Calculations on Pt9Ni3Ti3Sc in P4/mmm with r2SCAN yield a volume of 14.4 Å³/atom. With r2SCAN, we obtain for Ba4Sb2O in I4mm a volume of 36.7 Å³/atom. As measured, Ba4Sb2O (I4/mmm) has a volume of 33.55 Å³/atom (diffraction). Calculations on InCsS2 in I4/mcm with r2SCAN+rVV10 yield a volume of 29.6 Å³/atom. Calculations on Y2I2Cl in C2/m with optB86b-vdW yield a volume of 33.5 Å³/atom. Calculations on GaNi4Si7 in P-43m with PBEsol yield a volume of 13.1 Å³/atom. With r2SCAN+U+rVV10, we obtain for CuTcO4 in Cmcm a volume of 12.9 Å³/atom. With r2SCAN+rVV10, we obtain for Ga2SiSe5 in C2221 a volume of 24.6 Å³/atom. Calculations on AlAuPd6 in I41/amd with r2SCAN yield a volume of 15.0 Å³/atom.